{"compound": "orthorhombic AlSbO₄", "space_group": "Cmcm, orthorhombic", "method": "HSE06", "calculated Eg [eV]": 3.22}
{"compound": "tetragonal SrNbNO₂", "space_group": "P4mm, tetragonal", "system": "+3% shear strain between [100] and [001]", "method": "r2SCAN", "calculated Eg [eV]": 2.03, "expt.": "unstrained SrNbNO2 (perovskite, I4/mcm): band gap 1.8 eV (powder, UV-vis diffuse reflectance spectroscopy)"}
{"compound": "α-Ti", "space_group": "P63/mmc", "system": "-2.4% biaxial strain in the (10-10) plane", "method": "vdW-DF", "calculated Eg [eV]": 0.00, "expt.": "unstrained Ti (P63/mmc): band gap 0 eV (a metal, no gap)"}
{"compound": "hexagonal Zr₃In₃Al₂", "space_group": "P-62m, hexagonal", "system": "on the lattice of Ti3In3Al2", "method": "optB88-vdW", "calculated Eg [eV]": 0.00}
{"compound": "monoclinic Sr₆Te₂S₃Se", "space_group": "C2, monoclinic", "method": "r²SCAN+D3(BJ)-ATM", "calculated Eg [eV]": 2.30}
{"compound": "rhombohedral Ge₃Si₅", "space_group": "R3m, rhombohedral", "system": "-0.8% uniaxial strain along [0001]", "method": "mBJ", "calculated Eg [eV]": 1.04}
{"compound": "ZrTiHf2O8", "space_group": "C222", "system": "on the lattice of ZrTiGe2O8", "method": "PBEsol", "calculated Eg [eV]": 3.35}
{"compound": "orthorhombic In₃AlAs₃Sb", "space_group": "Pmm2, orthorhombic", "system": "at 1.5 GPa", "method": "mBJ", "calculated Eg [eV]": 0.64}
{"compound": "triclinic ZnAs", "space_group": "P-1, triclinic", "method": "r2SCAN", "calculated Eg [eV]": 0.00, "expt.": "ZnAs (Pbca): band gap 0.9 eV (diffuse reflectance)"}
{"compound": "Ga2Al3P3As2", "space_group": "R3m", "system": "-0.5% biaxial strain in the (0001) plane", "method": "HSE06", "calculated Eg [eV]": 1.87}
{"compound": "monoclinic BaSrSc₂Se₆", "space_group": "Cm, monoclinic", "method": "WC", "calculated Eg [eV]": 1.63}
{"compound": "ScNbMoGa", "space_group": "Cmm2", "method": "HSE06", "calculated Eg [eV]": 0.00}
{"compound": "MgHgTe2", "space_group": "P-4m2", "system": "-1% biaxial strain in the (001) plane", "method": "r2SCAN", "calculated Eg [eV]": 1.01}
{"compound": "rhombohedral TeSe₂", "space_group": "R-3m, rhombohedral", "system": "+2% biaxial strain in the (0001) plane", "method": "revM06", "remark": "doubtful", "calculated Eg [eV]": 1.19}
{"compound": "tetragonal ScGaAl₂N₄", "space_group": "P-42m, tetragonal", "system": "-4.5% uniaxial strain along [001], other dimensions held", "method": "HSE06", "calculated Eg [eV]": 4.40}
{"compound": "monoclinic Mg₂Sn₂Se₃Te", "space_group": "Cm, monoclinic", "method": "LDA", "calculated Eg [eV]": 0.37}
{"compound": "BeCdSSe", "space_group": "Pmc21", "method": "HSE06", "calculated Eg [eV]": 2.99}
{"compound": "rhombohedral CsNaPtH₂", "space_group": "R3m, rhombohedral", "method": "r2SCAN", "calculated Eg [eV]": 2.11}
{"compound": "tetragonal AuPd₃", "space_group": "I4/mmm, tetragonal", "method": "HSE06", "calculated Eg [eV]": 0.00}
{"compound": "cubic MnTiF₆", "space_group": "Fm-3m, cubic", "method": "HSE06", "calculated Eg [eV]": 3.98}
{"compound": "rhombohedral Cd₄HgSe₅", "space_group": "R3m, rhombohedral", "system": "at 2 GPa", "method": "r²SCAN+D4", "calculated Eg [eV]": 0.54}
{"compound": "hexagonal Ti₆NbAlC₄", "space_group": "P-6m2, hexagonal", "method": "r2SCAN", "calculated Eg [eV]": 0.00}
{"compound": "rhombohedral LaPtCu₂", "space_group": "R3m, rhombohedral", "method": "HSE06", "calculated Eg [eV]": 0.00}
{"compound": "trigonal Sr₂CaSe₃", "space_group": "P-3m1, trigonal", "method": "LDA", "calculated Eg [eV]": 1.86}
{"compound": "cubic Ba₂CdIn", "space_group": "Fm-3m, cubic", "system": "on the lattice of Ba2ZnIn", "method": "r²SCAN+D4", "calculated Eg [eV]": 0.00}
{"compound": "hexagonal PtCu₃", "space_group": "P6₃/mmc, hexagonal", "method": "PBEsol", "calculated Eg [eV]": 0.00, "expt.": "PtCu3 (disordered fcc (A1), Fm-3m): band gap 0 eV (metallic, no gap)"}
{"compound": "triclinic Ca₂V₂O₇", "space_group": "P-1, triclinic", "system": "+3% uniaxial strain along [010]", "method": "PBEsol", "calculated Eg [eV]": 2.84, "expt.": "unstrained Ca2V2O7 (P-1): band gap 2.67 eV (powder, UV-visible absorption edge)"}
{"compound": "orthorhombic LaInSe₃", "space_group": "Pnma, orthorhombic", "system": "on the lattice of LaLuSe3", "method": "optB88-vdW", "calculated Eg [eV]": 0.92}
{"compound": "tetragonal Ti₄Zn", "space_group": "I4/mmm, tetragonal", "system": "+2.4% biaxial strain in the (100) plane, other dimensions held", "method": "AM05", "calculated Eg [eV]": 0.00}
{"compound": "orthorhombic V₂O₅", "space_group": "Pmmn, orthorhombic", "system": "+2.25% shear strain between [010] and [100]", "method": "HSE06", "calculated Eg [eV]": 3.42, "expt.": "unstrained V2O5 (Pmmn): band gap 2.1 eV"}
{"compound": "1T-PtSe₂", "system": "+0.5% uniaxial strain along [11-20]", "method": "vdW-DF2", "calculated Eg [eV]": 0.00, "expt.": "PtSe2 (1T, P-3m1): band gap 0.62 eV (film, bilayer, scanning tunneling spectroscopy)"}
{"compound": "Ag2IrNiCu2Al2", "space_group": "P-4m2", "method": "HSE06", "calculated Eg [eV]": 0.00}